Compound & Symmetry & System & Functional & Result & observed \\
\hline
Ba$_{3}$BO$_{3}$As & P6$_{3}$/mmc & - & r2SCAN meta-GGA & mean atomic volume 23.1 Å³/atom & volume = 22.50 Å³/atom (diffraction) \\
TmCu2Ge2 & I4/mmm & - & r2SCAN meta-GGA & Drude plasma frequency calculated with r2SCAN 4.71 eV; ρ(300 K) for 8 nm × 8 nm wire from r2SCAN 37.2 μΩ·cm; Ziman resistivity ρ$_{e}$-ph at T = 77 K (r²SCAN) 2.47 μΩ·cm; electron momentum relaxation time at 300 K (Drude model) 16.24 fs; phonon-limited (1/ρ)(dρ/dT) at T = 300 K from r2SCAN 0.355 % per K; resistivity anisotropy ρ$_{max}$/ρ$_{min}$ (r2SCAN) 1.28 & - \\
TiSiO$_{3}$ & C2/m & - & r²SCAN+U+rVV10 & ρ 3.38 g/cm3; signed distance to the hull of all other phases (positive above) 99 meV atom⁻¹ & - \\
VTi$_{2}$O$_{5}$ & C2/c & temperature: 300 & Boltzmann equation in PET-OMat, on a structure that the potential relaxed and DFT didn't & mode-averaged relative phonon linewidth ⟨Γ/ω⟩ (MLFF + BTE, 300 K) 2.64 %; wave-like tunneling fraction of κ$_{L}$ at 300 K from the Boltzmann transport equation with a machine learning potential 9.67 %; fractional four-phonon scattering rate Γ$_{4}$/Γ$_{tot}$ of heat-carrying phonons at 300 K from the Boltzmann transport equation (BTE) using an ML interatomic potential 6.5 %; phonon mean free path at 50% cumulative lattice thermal conductivity at 300 K (BTE, machine-learning potential) 34.1 nm & - \\
Zr2TiO6 & Pbcn & - & r2SCAN meta-GGA & mean atomic volume 10.9 Å³/atom & - \\
BaLuCuFeO5 & P4mm & - & r2SCAN meta-GGA & magnetization M 0.00 μ_B/atom & - \\
InSbSe$_{4}$ & P2/m & - & r²SCAN+rVV10 & phonon mean free path at which the normalized cumulative κ$_{L}$ reaches 0.5 (BTE with r2SCAN, T = 300 K) 28.2 nm; four-phonon scattering fraction for heat-carrying modes at 300 K from the Boltzmann transport equation with r2SCAN 6.0 % & - \\
layered perovskite TiLaLiO$_{4}$ & - & - & HSE06 hybrid DFT & magnetization M 0.00 μ_B/atom & - \\
Ga$_{3}$Fe$_{5}$ & Cmmm & - & revTPSS & mean atomic volume 12.0 Å³/atom & - \\
BeRh2O4 & Pnma & - & HSE06 hybrid DFT & calculated direct gap E$_{g}$^dir 2.94 eV; calculated SOC-corrected band gap 2.84 eV; ρ 6.94 g/cm3; signed distance to the hull of all other phases (positive above) -50 meV atom⁻¹ & - \\
manganese(II) iodate & P2$_{1}$ & - & Boltzmann equation in r²SCAN+U & coherence fraction κ$_{C}$/κ$_{L}$ at 300 K (r2SCAN+U, BTE) 13.91 %; mode-averaged phonon linewidth normalized by frequency at 300 K in r2SCAN with a Hubbard U correction 2.7 % & - \\
K$_{2}$SnB$_{2}$O$_{6}$ & R$\bar{3}$m & - & r2SCAN meta-GGA & modulus of elasticity in shear 36 GPa; elastic modulus (E) 95 GPa & - \\